DFT results

TiIr2In (P4/mmm, tetragonal) by MACE-MPA-0 (machine-learned potential) → bulk modulus B 186 GPa
Mn2V2Cr3Ru (Pmmm, orthorhombic) by DFT-PBEsol (remark: doubtful) → bulk modulus B 224 GPa
YZnGa3 (I4mm, tetragonal) by DFT-PBEsol → bulk modulus B 82 GPa
CdPb5S6 (C2/m, monoclinic) by PET-OMat-S (machine-learned potential) → bulk modulus B 54 GPa
PbSe (C2/m) by rVV10 → bulk modulus B 26 GPa [measured: PbSe (clausthalite, Fm-3m): bulk modulus = 54 GPa]
Pt3Sn4 (C2/m, monoclinic) by DFT-PBEsol → bulk modulus B 119 GPa
W2Al5 (P4/mbm, tetragonal) by EAM (force field) → bulk modulus B 84 GPa
MgHf2O5 (Cmcm) by SevenNet-0 (machine-learned potential) → bulk modulus B 141 GPa
NiAgCu2Al6 (P3m1, trigonal) by DFT-PBEsol → bulk modulus B 117 GPa
Sc4CS3 (I4/mmm) by DFT (r2SCAN) → bulk modulus B 111 GPa
Pb7S2Se2Te3 (P-1, triclinic) by MACE-MPA-0 (machine-learned potential) → bulk modulus B 38 GPa
chromium disilicide (Fddd, orthorhombic) by DFT-PBEsol → bulk modulus B 210 GPa [measured: CrSi2 (P6222): bulk modulus = 172 GPa (single crystal)]